Calculated properties

Compound, Space group, System, Method, Remark, Result, measured
Hg2SSe, R3m, on the lattice of Cd2SSe, PBEsol, -, mean nearest-neighbor separation 2.553 Å; average nearest-neighbor distance at the 4-coordinate Hg site 2.584 Å, -
CrMnPGe, "P3m1, #156", -, PET-OMat-S (machine-learned potential), not the ground state, lowest zone-centre optic mode frequency (negative when imaginary) 166.7 cm⁻¹, -
h-boron nitride, "P63/mmc, #194", 1 GPa, GW (G₀W₀@LDA), -, theoretical Eg 4.79 eV, BN (P63/mmc) at ambient pressure: optical gap = 5.96 eV (luminescence excitation)
antifluorite lithium oxide, -, biaxially strained by -1% in the (111) plane, PBE+D3(BJ), without LO-TO splitting, ω_max(Γ) 570 cm⁻¹, "unstrained Li2O (antifluorite, Fm-3m): highest zone-centre phonon = 520 cm⁻¹ (powder, Raman spectroscopy)"
Cd2PI, "R3m, #160", biaxially strained by -0.5% in the (0001) plane, PBE+D3(BJ), -, "strain energy 0.628 meV per atom; average in-plane normal stress (+ tensile, − compressive) -0.490 GPa", -
HfSi5N8, I-4, -, PET-MAD-S 1.6 (machine-learned potential), -, K0 239 GPa, -
MoReS2Te2, "P-6m2, #187", -, vdW-DF-C09, -, theoretical Eg 0.00 eV, -
PdNiAg2, "Pmmm, #47", -, RPBE, -, net magnetic moment μ 0.12 μB/atom, -
ordered Cd0.5Zn0.5Se, "P3m1, #156", lattice fixed to that of CdZnS2, PBE, -, mean nearest-neighbor separation 2.423 Å; average nearest-neighbor distance at the 4-coordinate Se site 2.470 Å, -
ordered NiS0.5Se0.5, "P4mm, #99", -, PBE, -, density of states N(E) averaged over approximately EF ± 0.2 eV 1.144 states/eV per atom; mean magnitude of the group velocity on the Fermi surface 3.165 10⁵ m/s, -
ordered Sn0.25Ge0.75S, "Pm, #6", uniaxial [100] strain of -1%, PBEsol, -, V/N 20.6 Å³ per atom, -
zinc-blende gallium phosphide, "F-43m, #216", -, PBEsol, -, V/N 20.1 Å³ per atom, volume = 20.24 Å³/atom (diffraction)
Sr2HfZrO6, P4/mmm, -, MS2, -, theoretical Eg 3.78 eV, -
ordered Sn0.125Si0.375Ge0.5, "Amm2, #38", biaxially strained by -3% in the (010) plane, PET-OMAD-S (machine-learned potential), -, "strain energy 16.59 meV per atom; average in-plane normal stress (+ tensile, − compressive) -3.894 GPa", -
scheelite-type hafnium germanate, -, -, MACE-MPA-0 (machine-learned potential), -, ΔHf -2.78 eV per atom, -
ordered In0.5Ga0.5Se, -, free-standing 2D crystal, PBEsol, -, cell parameter a 3.862 Å; mean nearest-neighbor separation 2.553 Å; thickness excluding van der Waals radii 5.087 Å, -